With DFT-PBEsol, we obtain for Pb4S2SeTe (R3m) (R3m order with 10% unlike pairs) (remark: doubtful: the gap is so narrow that the bands may be inverted) an effective mass of electrons of 0.14 m_e.

With PET-OMat-S (machine-learned potential), we obtain for Ni4Pt4CoFe3 (Pmm2) a bulk modulus of 110 GPa.

With SevenNet-l3i5 (machine-learned potential), we obtain for Sn2GeC5 (Imm2) (remark: doubtful: it relaxed to a cell whose proportions differ from the given one's by over 8%) a cell volume per atom of 13.6 Å³/atom.

With DFT (LDA), we obtain for defect chalcopyrite cadmium aluminum selenide (I-4) (-0.8% biaxial strain in the (001) plane) a cell volume per atom of 24.4 Å³/atom. In the lab, unstrained CdAl2Se4 (I-4) shows a volume of 25.20 Å³/atom (diffraction).

Calculations on Mg2PbSnSe2Te2 (P3m1) (-3% biaxial strain in the (0001) plane) with DFT-r2SCAN yield a theoretical band gap of 1.01 eV.

Calculations on U2N2S (P-3m1) with MACE-MPA-0 (machine-learned potential) yield a formation enthalpy of -1.62 eV/atom.

With DFT-PBEsol, we obtain for Ni4CoPd2 (Imm2) (on the lattice of Fe2CoNi4) a mean nearest-neighbor separation of 2.366 Å and a mean distance d_avg of the 12 nearest atoms from the Pd site of 2.499 Å.

Calculations on Zn3BeS4 (P-43m) with DFT (LDA) yield an effective mass of electrons of 0.25 m_e.